Computed values

[AM05] Fe5Pt3 in C2/m: net magnetic moment μ = 1.8 μ_B/atom
[BEEF-vdW] Pb2CdSeO6 in Fm-3m (remark: without LO-TO splitting): highest Γ-point phonon frequency = 674 cm-1
[DFT-r2SCAN] NbS in P-6m2, -1% (10-10) biaxial strain: average volume per atom = 15 Å³/atom; vs experiment: unstrained NbS (P-6m2): volume = 15.55 Å³/atom (diffraction)
[HSE06+D3] In2AlTeSe2 in Cm, -1% (001) biaxial strain: calculated lowest direct bandgap = 1.762 eV, E_strain = 1.660 meV per atom, mean in-plane stress σ_∥ (positive = tensile) = -0.866 GPa
[DFT-PBEsol] Sc3CuPd in P2/m: formation energy from the elements = -0.4 eV atom⁻¹
[r²SCAN+rVV10] Sn2PtTe6 in P-3m1, -3.6% (10-10) biaxial strain (remark: doubtful): E_strain = 15.24 meV per atom
[v2-sregTM] Sr5CaO6 in C2/m: calculated VBM–CBM gap = 3.3 eV
[rev-vdW-DF2] PbBi2Te2Se2 in P2/m, under uniaxial strain of +1.5% in the [100] direction (remark: doubtful: the gap is so narrow that the bands may be inverted): harmonic mean of the directional hole effective masses = 0.138 m₀
[DFT-r2SCAN] ordered Mg0.25Cd0.25Zn0.5O in R3m, +2% (11-20) biaxial strain: average volume per atom = 13 Å³/atom
[DFT-PBEsol] LaLuCu2O4 in P-3m1: average volume per atom = 16 Å³/atom
[DFT-r2SCAN] Au3AgSn3 in Cm, on the lattice of Ni3AgSn3: electronic density of states near the Fermi level (within about 0.2 eV) = 0.273 states/eV per atom
[SevenNet-l3i5 (machine-learned potential)] PtNi2Cd4 in R-3m (remark: without LO-TO splitting): highest Γ-point phonon frequency = 189 cm-1